DFT-PBEsol gives lutetium palladium phosphide (LuPd4P2) in P42/mnm, #136 an atomic volume of 15.4 Å³/atom.
DFT-r2SCAN gives WMoCu5Ir intermetallic in Amm2, #38 an atomic volume of 13.1 Å³/atom.
DFT-PBE gives monoclinic NaOH in P21/m (+2% biaxial strain in the (001) plane) an atomic volume of 11.5 Å³/atom. Experiment gives unstrained NaOH (P21/m) a volume of 10.98 Å³/atom (diffraction).
PET-MAD-S 1.6+D3(BJ) (machine-learned potential) predicts that TaNb3Bi4 intermetallic in Pmm2, #25 (6 GPa) has an atomic volume of 21.6 Å³/atom.